Crystal & Symmetry & Case & Method & Remark & Result & expt. \\
\hline
SnZnPAs & I2$_1$2$_1$2$_1$ & - & PBE & - & longest distance from Zn to its first shell of neighbours 2.494 Å & - \\
WTaS$_2$Se$_2$ & P3m1 & under 4 GPa pressure & PBE+D3(BJ) & - & lattice constant a 3.248 Å; lattice constant c 11.92 Å; density 8.944 g/cm³; mean distance to the nearest neighbour 2.465 Å; shortest distance from Se to its first shell of neighbours 2.532 Å; longest distance from Se to its first shell of neighbours 2.564 Å & - \\
KGeI$_3$ & Pm$\bar{3}$m & - & r2SCAN+D3(BJ) & - & volume 40.4 Å³/atom & - \\
AlSbTe$_3$ & - & ultrathin sheet & PBEsol & doubtful & ionization energy 4.52 eV & - \\
In3GaS6 & R3 & -3% biaxial strain in the (0001) plane & r2SCAN & - & strain normal to the (0001) plane 2.494 % & - \\
A15 V3Sn & Pm-3n & +0.5% biaxial strain in the (001) plane & BLYP & - & calculated band gap 0.00 eV & unstrained V3Sn (A15, Pm-3n): band gap = 0 eV (a metal, no gap) \\
Co$_{15}$CrTiLa$_2$ & R3m & - & PBE & - & formation energy -0.06 eV/atom & - \\
SrBiCuO3 & Cmcm, #63 & - & PBEsol & - & mean electron effective mass 0.43 m_e & - \\
TaRbO$_3$ & R3m & - & PBE & - & static dielectric constant 42.1 & TaRbO3 (Pm-3m): static permittivity = 1500 (300 K, LCR meter) \\
WN & P6$_3$mc & (10$\bar{1}$0) in-plane biaxial strain of -1.2% & PET-OMat-S (machine-learned potential) & - & volume 11.8 Å³/atom & unstrained WN (P-6m2): volume = 10.23 Å³/atom (diffraction) \\
BaLaGaO4 & I4mm & +1.5% uniaxial strain along [001] & PBE & - & energy relative to the unstrained cell 0.102 meV/atom & - \\
Nb$_3$Sr$_2$BaO$_9$ & P4/mmm & (001) in-plane biaxial strain of -1.5% & PBEsol & - & strain normal to the (001) plane 0.973 % & - \\
GaInCu$_2$O$_5$ & P6$_3$/mmc & - & SevenNet-l3i5 (machine-learned potential) & without LO-TO splitting & highest zone-center phonon frequency 550 cm-1 & - \\
SnHgSeTe & Pmm2 & -3% uniaxial strain along [001] & r2SCAN & - & longest distance from Sn to its first shell of neighbours 3.279 Å; mean transverse strain 0.669 % & - \\
Al$_3$Ga$_3$As$_4$Bi$_2$ & Cm & - & PET-OMAD-S+D3(BJ) (machine-learned potential) & - & formation energy -0.12 eV/atom & - \\
BiLiO$_3$ & R$\bar{3}$ & lattice parameters set to LiNbO$_3$ values & LDA & without LO-TO splitting & highest zone-center phonon frequency 633 cm-1 & - \\